Simulation summary

- B₅O₃N₃ (Ama2): DFT-r2SCAN cell volume per atom 9.8 Å^3/atom
- Mg2Nb3W5 (P4/nmm): DFT-r2SCAN mass density 11.64 g/cm3, energy above the convex hull of competing phases 23 meV atom⁻¹, total DOS at the Fermi energy 0.43 per eV per atom
- CuMg₄V₂O₁₀ (C2/m): DFT-HSE06 theoretical min. direct gap 1.80 eV, mass density 3.93 g/cm3, energy above the convex hull of competing phases 102 meV atom⁻¹
- Re₂FeB (P6₃/mmc), (101̄2) surface: DFT-r2SCAN surface energy per unit area 3.11 J/m2
- ordered Ga₀.₅Al₀.₅O (R3̄m): DFT-r2SCAN bulk modulus 177 GPa
- Ba₂Ru (P3̄m1), double counting: fixed, bands: r2scan, kelvin: 600: r²SCAN+DMFT at 600 K with a fixed double counting, paramagnetic energy gap from paramagnetic DMFT 0.0 eV, ratio of the DMFT effective mass to the band mass 1.04, DMFT long-time local moment along one axis in the paramagnetic state, maximum over sites 0.12 Bohr magnetons, maximum DMFT instantaneous local moment √⟨m_z²⟩ 1.13 Bohr magnetons
- Fe11Ni9Si12 (Amm2): DFT-PBEsol largest atomic magnetic moment 1.72 Bohr magnetons, magnetisation μ_0M 0.00 T, abs((N_↑ − N_↓)/(N_↑ + N_↓)) at E_F 0.00 %, FM stabilisation energy against the most favourable competing order -26 meV per magnetic atom
- W₅Be₄B₂ (I4/mmm): DFT-r2SCAN magnetic moment per atom 0.00 μ_B/atom
- AuAl5Si4 (Amm2): DFT-r2SCAN E_form -0.09 eV atom⁻¹
- RbBaNiIrO₆ (R3̄m): r²SCAN+U magnetic moment per atom 0.00 μ_B/atom
- Mn₂InF₅ (P2₁): r²SCAN+U mass density 4.71 g/cm3, energy above the convex hull of competing phases 97 meV atom⁻¹
- LaBiSbO₆ (Cmc2₁): r²SCAN+rVV10 magnetic moment per atom 0.00 μ_B/atom
- LiScMg₂Cr₄Si₄ (P4mm): DFT-r2SCAN mass density 3.51 g/cm3, energy above the convex hull of competing phases 106 meV atom⁻¹, cohesion energy 3.69 eV atom⁻¹, total DOS at the Fermi energy 0.47 per eV per atom
- IrV2O5 (Pmn21): r²SCAN+U mass density 7.49 g/cm3, energy above the convex hull of competing phases 59 meV atom⁻¹, total DOS at the Fermi energy 0.17 per eV per atom
- ScInSe₃ (P3̄m1): r²SCAN+rVV10 E_form -1.28 eV atom⁻¹
- MnVO₄ (I4₁md): r²SCAN+U mass density 4.91 g/cm3
- MnAuSi₂ (P4/nmm): DFT-r2SCAN cell volume per atom 13.1 Å^3/atom
- Si₂S₅ (C2/c): r²SCAN+rVV10 E_form -0.59 eV atom⁻¹
- VSb₂Se₇ (P1̄): r²SCAN+rVV10 cell volume per atom 27.8 Å^3/atom
- MnAl₃N₄ (Cm): DFT-r2SCAN E_form -1.26 eV atom⁻¹
- PdZnP₂ (Pca2₁): DFT-r2SCAN cell volume per atom 16.4 Å^3/atom
- BaFe12O19 (P63/mmc): r²SCAN+U E_form -1.81 eV atom⁻¹
- CuTaO3 (R-3c): DFT-HSE06 theoretical band gap 2.11 eV [measured: band gap 2.23 eV (powder, diffuse reflectance)]
- TiTa₂W₂B₄C₃ (P6̄m2): DFT-r2SCAN mass density 12.13 g/cm3, energy above the convex hull of competing phases 35 meV atom⁻¹, cohesion energy 7.63 eV atom⁻¹, total DOS at the Fermi energy 0.10 per eV per atom
- LaIr₂Al₃ (Cmcm): DFT-r2SCAN magnetic moment per atom 0.00 μ_B/atom
- Y₄Rh₇Ge₆ (Cmmm): DFT-r2SCAN E_form -0.91 eV atom⁻¹
- SnMoO₄(TeO₃) (P1): DFT-r2SCAN cell volume per atom 17.9 Å^3/atom
- Rb2KZrSeIF4 (I4mm): DFT-r2SCAN cell volume per atom 27.6 Å^3/atom
- HfGe2N4 (Pbam): DFT-r2SCAN mass density 7.41 g/cm3, energy above the convex hull of competing phases 56 meV atom⁻¹, cohesion energy 5.43 eV atom⁻¹
- La2Co2S5 (P-4m2): r²SCAN+rVV10 mass density 4.60 g/cm3, energy above the convex hull of competing phases 82 meV atom⁻¹, cohesion energy 5.31 eV atom⁻¹
- TiRuO4 (P-421m): DFT-r2SCAN theoretical band gap 0.21 eV
- BaCo4N2 (P-1): DFT-r2SCAN cell volume per atom 14.2 Å^3/atom